Task: estimate the r²SCAN result for tetragonal KLaO$_6$Zr$_2$ (space group #121) (+2.4% biaxial strain parallel to (001)).
Answer: volume 14 Å³/atom

Task: estimate the r²SCAN result for Ba2ZrTiO6 (space group Fm-3m) (+3% uniaxial strain along [001]).
Answer: theoretical band gap 2.8 eV
In the lab, unstrained Ba2ZrTiO6 (alloy, Pm-3m) shows a band gap of 3.3 eV (diffuse reflectance).

Task: estimate the PBE+D3(BJ) result for trigonal SSeTeZn$_3$ (space group #156) (+0.75% biaxial strain parallel to (0001)).
Answer: harmonic average of the effective mass of holes over crystal directions 0.234 m0, E$_{strain}$ 0.958 meV atom⁻¹ and average in-plane stress (tensile positive) 0.896 GPa

Q: What does LDA give for FeAsS (space group P21/c) (-1% biaxial strain in the (100) plane)?
A: The average electron effective mass is 2.51 m0.

Task: estimate the PBE result for rhombohedral ordered Al$_{0.5}$In$_{1.5}$O$_3$ (space group #146).
Answer: theoretical lowest direct bandgap 1.867 eV

Task: estimate the r²SCAN+D3(BJ) result for hexagonal NbSe$_2$Te$_2$Tl (space group #187).
Answer: volume 26 Å³/atom

Task: estimate the MACE-MPA-0 (machine-learned potential) result for cubic perovskite NaNbO$_3$.
Answer: θ$_D$ from the mean sound velocity 665.8 K

Task: estimate the PET-OMAD-S (machine-learned potential) result for Cu2TaNbS6 (space group Pmc21) (+0.8% uniaxial strain along [010]).
Answer: E$_{strain}$ 0.179 meV atom⁻¹ and applied uniaxial stress (σ > 0 for tension) 0.376 GPa

Task: estimate the r²SCAN+rVV10 result for tetragonal FKNb$_4$O$_5$ (space group #123) (+3.6% [100]/[001] shear strain).
Answer: density of electronic states g(E) within roughly 0.4 eV on either side of the Fermi level 0.204 states/eV per atom

Task: estimate the TPSS result for rock-salt YbSe (space group Fm-3m) (+3% biaxial strain in the (001) plane).
Answer: volume 27 Å³/atom
Experiment gives unstrained YbSe (Fm-3m) a volume of 22.67 Å³/atom (diffraction).

Q: What does PBE give for NiPd (space group P4/mmm) (P4/mmm order with 22% unlike pairs)?
A: The density of electronic states g(E) within roughly 0.4 eV on either side of the Fermi level is 1.449 states/eV per atom, the spin polarisation of the electronic states near the Fermi level is -51.13 % and the largest local spin magnetic moment μ$_{spin}$ is 0.746 μ_B.

Task: estimate the PBE result for CuAu-ordered CuInS$_2$ (space group #115) (ε_[100] = -1%, uniaxial).
Answer: E$_{strain}$ 0.421 meV atom⁻¹ and applied uniaxial stress (σ > 0 for tension) -0.683 GPa

Q: What does revPBE+D3(BJ) give for orthorhombic ordered Cs$_{0.5}$K$_{0.5}$Cl (space group #63)?
A: The harmonic average of the effective mass of holes over crystal directions is 3.000 m0.

Q: What does PBEsol give for tetragonal ordered Hf$_{0.25}$Zr$_{0.75}$C (space group #123)?
A: The volume is 13 Å³/atom.

Q: What does PBE give for rhombohedral KO$_2$Sc (space group #166) (-0.8% biaxial strain parallel to (0001))?
A: The E$_{strain}$ is 1.678 meV atom⁻¹ and the average in-plane stress (tensile positive) is -2.149 GPa.

Task: estimate the PBEsol result for a 2D sheet of NbSSe.
Answer: work function Φ 5.8 eV